Computed values

B4PAsSb2 (Pm, No. 6); DFT-PBE; formation energy 0.15 eV per atom
Hf3TaSi8 (C222, No. 21); DFT-PBE; formation energy -0.50 eV per atom
NdGeSi (Imma, No. 74); DFT-PBE; magnetic moment 1.17 μB per atom
SnSrZr2O6 (Amm2); MACE-MPA-0 (machine-learned potential); formation energy -2.96 eV per atom
In4GaAl3N8 (Cm); DFT-PBE; lattice constant a 22.57 Å; lattice constant b 3.347 Å; lattice constant c 5.848 Å; density 5.611 g/cm³; mean distance to the nearest neighbour 1.986 Å; β of the conventional cell 104.6 °
HfWO5 (I4mm, No. 107), in the TiWO5 lattice; DFT-PBEsol; calculated band gap 1.58 eV
Li4BaMgSi2 (Pmm2, No. 25), ε_biax = -2.4% in the (100) plane; DFT-r2SCAN (remark: doubtful); density of states within about 0.2 eV of the Fermi level 0.101 states/eV per atom
HfZrTi4N6 (C2/m, No. 12); PW91; calculated band gap 0.00 eV
Pb2TiSnO6 (I4mm, No. 107); SCAN (remark: doubtful: it includes the strain energy of another functional's geometry); formation energy -2.11 eV per atom
GaP (gallium(III) phosphide), in the InP lattice; DFT-PBE (remark: doubtful); Poisson's ratio (Hill average) -0.052; vs experiment: unstrained GaP (zincblende, F-43m): Poisson's ratio 0.307
GeBiSbTe4, sheet, -1% biaxial strain in its plane; DFT-PBE; lowest optical phonon at the zone centre (negative if imaginary) 27.32 cm⁻¹
K2TaNbO6 (P4/mmm, No. 123), under uniaxial strain of +3% in the [100] direction; PET-OMat-S (machine-learned potential); energy relative to the unstrained cell 11.96 meV/atom; uniaxial stress, positive in tension 9.332 GPa
PbCdSe2 (P3m1, No. 156); PBEsol0; calculated band gap 1.92 eV
LuAl3O6 (R3, No. 146); DFT-PBEsol; hole mass (harmonic mean over directions) 2.406 m_e
RuPdSi4 (P4/mmm, No. 123); DFT-PBE; formation energy -0.27 eV per atom
Pr2Co2Al (C2/c, No. 15); DFT-PBE; lattice constant a 9.638 Å; lattice constant b 5.662 Å; lattice constant c 7.652 Å; β of the conventional cell 103.5 °; vs experiment: a = 9.595, b = 5.602, c = 7.753 Å (X-ray diffraction, on the paper's own axes)
HfGeO4 (hafnium germanate) (Cmmm, No. 65), ε_biax = -1% in the (001) plane; DFT (LDA); electron effective mass 0.36 electron masses
MgRh6P4 (P-6m2, No. 187), ε_biax = +1% in the (0001) plane; DFT-PBEsol; density of states within about 0.4 eV of the Fermi level 0.442 states/eV per atom; energy relative to the unstrained cell 2.417 meV/atom; mean in-plane stress, positive in tension 2.885 GPa
Mg5Ge3H (I4/mcm, No. 140); DFT-PBE; formation energy -0.19 eV per atom
Ti4CoSn2 (I4/mcm, No. 140); DFT-PBE; calculated gap between filled and empty bands at the mesh's k-points, which can be wider than the band gap (0 if under 0.1 eV) 0.00 eV
cubic niobium mononitride, at a pressure of 4.5 GPa; DFT-PBEsol; lattice constant a 4.359 Å; density 8.572 g/cm³; mean distance to the nearest neighbour 2.180 Å; shortest distance from Nb to its first shell of neighbours 2.180 Å; longest distance from Nb to its first shell of neighbours 2.180 Å; change in volume -1.300 %; vs experiment: NbN (B1, Fm-3m) at ambient pressure: a = 4.377 Å; NbN (fcc, Fm-3m) at ambient pressure: density 8.4 g/cm³ (298 K)
rutile tantalum dioxide; DFT (LDA); density of states within about 0.2 eV of the Fermi level 0.399 states/eV per atom
Sr2ZrSnO6 (P4/mbm, No. 127); RPBE (remark: doubtful: it includes the strain energy of another functional's geometry); energy relative to the I4/m order 8.706 meV/atom
4H-silicon carbide, initial structure: P63mc, variant 1; TPSS (remark: doubtful: it includes the strain energy of another functional's geometry); energy relative to the P3m1 structure -588.9 meV/atom